YAl3N4 (Cmmm), +3% biaxial strain in the (001) plane / PBE / lattice parameter along the a axis 6.325 Å / b lattice parameter 8.828 Å / c-axis lattice parameter 3.043 Å / density ρ 4.415 g cm⁻³ / average nearest-neighbour interatomic distance 2.141 Å / min. Al–1NN distance 2.079 Å
Al4CoPtRu2 (Cmmm) / r2SCAN / lattice parameter along the a axis 5.957 Å / b lattice parameter 11.70 Å / c-axis lattice parameter 3.005 Å / density ρ 8.948 g cm⁻³ / average nearest-neighbour interatomic distance 2.543 Å
Fe3MnPd2Pt2 (P4mm), -3.6% uniaxial strain along [001] / PBE / lattice parameter along the a axis 2.798 Å / c-axis lattice parameter 14.39 Å / density ρ 12.17 g cm⁻³ / average nearest-neighbour interatomic distance 2.666 Å / min. Pd–1NN distance 2.654 Å / maximum first-shell Pd–neighbour separation r_max 2.798 Å
scandium aluminate perovskite, -0.75% biaxial strain in the (010) plane / PBEsol / lattice parameter along the a axis 5.187 Å / b lattice parameter 7.261 Å / c-axis lattice parameter 4.888 Å / density ρ 4.327 g cm⁻³ / average nearest-neighbour interatomic distance 1.920 Å / min. O–1NN distance 1.874 Å [expt.: ScAlO3 (Pnma): a = 5.231, b = 7.2, c = 4.936 Å (293 K, diffraction, on the paper's own axes); unstrained ScAlO3 (perovskite, Pnma): density 4.28 g/cm³]